At the PBEsol+DMFT level, cubic NbCo2Ir (Fm-3m, #225) shows a largest long-lived d-shell local moment in the paramagnetic state of 1.007 μ_B, a largest instantaneous d-shell moment m_inst of 1.748 μ_B and a quasiparticle mass renormalisation of 2.701.
At the MACE-MPA-0 (machine-learned potential) level, tetragonal Ta3V4 (I4/mmm, #139) shows an average volume per atom of 15.4 Å³/atom.
According to LDA+SOC, tetragonal KLaBr4 (P4/mmm, #123) has a ΔEf of -2.20 eV atom⁻¹.
At the PET-OMat-S (machine-learned potential) level, orthorhombic Ag2HgPbS2Te2 (Aem2, #39) shows a bulk modulus K of 39 GPa.
At the DFT (LDA) level, trigonal Ge3SSe3Te2 (P3m1, #156) ((0001) biaxial strain, ε = -2.4%) shows an average DOS within approximately ±0.2 eV of the Fermi level of 0.520 states/eV per atom.
At the rVV10 level, rhombohedral COTe (R3m, #160) (+2% strain along [11-20], no Poisson relaxation) (remark: doubtful) shows a directional harmonic mean hole mass ⟨1/mh*⟩⁻¹ of 1.473 m₀.
At the AM05 level, tetragonal Li2SrGeSe4 (I-42m, #121) (P = 2 GPa) shows a directional harmonic mean hole mass ⟨1/mh*⟩⁻¹ of 0.602 m₀.
According to DFT-PBEsol, tetragonal Ru2NiGa2 (I4mm, #107) has a ΔEf of -0.17 eV atom⁻¹.
According to DFT (r2SCAN), MgNa2SnS4 (I-4) (on the lattice of MgNa2SnSe4) has a computed band gap Eg of 2.68 eV.
At the PBEsol+SOC level, tetragonal Ti2Fe2Ir2SnAl (P-4m2, #115) (uniaxially strained by -3% along [110]) shows an average DOS within approximately ±0.2 eV of the Fermi level of 0.346 states/eV per atom, a max. atomic spin moment ms of 0.590 μ_B and a largest orbital moment magnitude on any atom of 0.006 μ_B.
According to AM05, orthorhombic CoNi3Al4 (Pmmm, #47) has an average DOS within approximately ±0.2 eV of the Fermi level of 0.489 states/eV per atom.
According to TPSS, Ni3S (C2/m) (at 15 GPa) has an average DOS within approximately ±0.2 eV of the Fermi level of 0.863 states/eV per atom.
According to PET-OMat-S+D3(BJ) (machine-learned potential), rhombohedral NaCl (R3m, #160) ((11-20) biaxial strain, ε = -3%) has an average volume per atom of 28.3 Å³/atom. In experiments on unstrained NaCl (Fm-3m), the volume is 22.19 Å³/atom (diffraction).
According to PET-OMat-S (machine-learned potential), tetragonal TiCr2Ga5 (I4/mmm, #139) (remark: not the ground state) has an average volume per atom of 15.2 Å³/atom.
According to EAM (force field), Fe3Co4Ni5 (Pmm2) has an average volume per atom of 11.2 Å³/atom.
At the SCAN+rVV10 level, monoclinic In3Ga2NAs4 (Cm, #8) shows an average volume per atom of 22.8 Å³/atom.